According to DFT (PBE), orthorhombic Zn2Mg2SeTe3 [Pmm2] has a calculated VBM–CBM gap of 1.26 eV.
According to optB86b-vdW, trigonal ZrSeTe [P3m1] has a calculated VBM–CBM gap of 0.00 eV.
According to r²SCAN+rVV10, rhombohedral Tl2O [R-3m] has a calculated VBM–CBM gap of 0.81 eV.
According to r²SCAN+rVV10, an orthorhombic GaNiPdAs(010) slab [Pmn2_1] (11.3 Å thick film) has a calculated VBM–CBM gap of 0.00 eV.
According to HSE06@PBE, monoclinic Ge3Si3N8 [C2] has a calculated VBM–CBM gap of 4.22 eV.
At the DFT (PBE) level, a nanosheet of SnZrSeS3 shows a calculated VBM–CBM gap of 0.00 eV.
According to PW91, B1 InN (remark: doubtful: so small a gap may close between the k-points) has a calculated VBM–CBM gap of 0.02 eV. Experimentally, InN (P63mc) has a band gap of 0.7 eV (300 K, direct).
At the DFT-LDA level, a monoclinic B2NAs(010) slab [C2/m] (4.0 Å thick film) shows a calculated VBM–CBM gap of 0.00 eV.
At the DFT-LDA level, a nanosheet of alpha-SnSe (2-layer stack) shows a calculated VBM–CBM gap of 0.75 eV. Experimentally, SnSe (alpha phase, Pnma) has a band gap of 1.4 eV (few layers, film, 6 layers, 4.2 K, scanning tunneling spectroscopy).
At the DFT (PBE) level, a sheet of PbSnSeS shows a calculated VBM–CBM gap of 1.14 eV.
According to HSE06 hybrid DFT, a nanosheet of Pt2PdSeS5 has a calculated VBM–CBM gap of 2.15 eV.
According to PBEsol0, rhombohedral SnPbCl4 [R-3m] has a calculated VBM–CBM gap of 4.51 eV.
According to DFT (PBEsol), a trigonal ZnCdCaSb2(11-20) slab [P3m1] (9.1 Å thick film) has a calculated VBM–CBM gap of 0.70 eV.
According to optB88-vdW, an orthorhombic SnSi3(010) slab [Fmm2] (hydrogen-terminated film, 4.8 Å thick) has a calculated VBM–CBM gap of 1.29 eV.
At the r2SCAN meta-GGA level, the (11-20) surface of CuPt-ordered Ga2PAs [R3m] (7.8 Å film) shows a calculated VBM–CBM gap of 1.38 eV. As measured, bulk Ga2PAs (alloy, F-43m) has a band gap of 2.0 eV (300 K).
According to HSE06@PBE, the (010) surface of SnGeO4 [Cmmm] (13.1 Å film) has a calculated VBM–CBM gap of 2.52 eV.
According to HSE06@PBE, CaPbS2 [R-3m] has a calculated VBM–CBM gap of 2.35 eV.
At the RPBE level, tetragonal Zr3HfSi4S4 [I4mm] shows a calculated VBM–CBM gap of 0.00 eV.
According to HSE06+D3(BJ), zinc-blende MgO has a calculated VBM–CBM gap of 5.29 eV. In the lab, MgO (Fm-3m) shows a band gap of 7.8 eV.
At the HSE06 hybrid DFT level, orthorhombic SnCa2Sr2Ge [Pmn2_1] shows a calculated VBM–CBM gap of 0.71 eV.
At the r2SCAN meta-GGA level, PbSbAsO6 [P312] shows a calculated VBM–CBM gap of 2.42 eV.
According to r2SCAN meta-GGA, the (11-20) surface of Ge3SSeTe [P3m1] (9.9 Å film) has a calculated VBM–CBM gap of 0.62 eV.
According to DFT (PBE), NaLi2H3 [P-3m1] has a calculated VBM–CBM gap of 3.85 eV.
At the PBE0@PBE level, hexagonal CaCsBr3 [P6_3/mmc] shows a calculated VBM–CBM gap of 6.39 eV.
According to r2SCAN meta-GGA, monoclinic InAlN2 [P2/m] has a calculated VBM–CBM gap of 2.22 eV. When Al0.5In0.5N (alloy, wurtzite, P63mc) is measured, the optical gap is 2.56 eV (film, sputtered on sapphire, degenerate n-type 10^20-10^21 cm-3, Burstein-Moss shifted).
At the RPBE level, Ga4AsP3 [P-43m] shows a calculated VBM–CBM gap of 1.28 eV. Experiment gives GaP0.75As0.25 (alloy, F-43m) a band gap of 2.12 eV (300 K, indirect, single-crystal epitaxial film, optical measurement).
At the DFT (PBEsol) level, a monoclinic Si3C2Ge(100) slab [C2] (5.0 Å thick film) shows a calculated VBM–CBM gap of 0.17 eV.
According to HSE06@PBE, a B1 KF(001) slab (5.3 Å thick film) has a calculated VBM–CBM gap of 7.06 eV. In experiments on bulk KF (Fm-3m), the band gap is 10.8 eV.
According to PBE0@PBE, a nanosheet of α-GeSe [Pnma] (2-layer stack) has a calculated VBM–CBM gap of 2.09 eV. Experimentally, GeSe (Pnma) has a band gap of 1.26 eV (nanostructure, 4 layers, diffuse reflectance).
At the r²SCAN+D3(BJ) level, a nanosheet of monoclinic Bi2Sb2Se3Te3 [Pm] (layer number N = 1) shows a calculated VBM–CBM gap of 1.01 eV.
At the r2SCAN meta-GGA level, the (010) surface of MgV2O6 [C2/m] (5.2 Å film) shows a calculated VBM–CBM gap of 2.93 eV.
At the HSE06@PBE level, an α-cristobalite SiO2(001) slab (5.2 Å thick film) shows a calculated VBM–CBM gap of 5.29 eV. In experiments on bulk SiO2 (phase not stated), the band gap is 9.0 eV (300 K).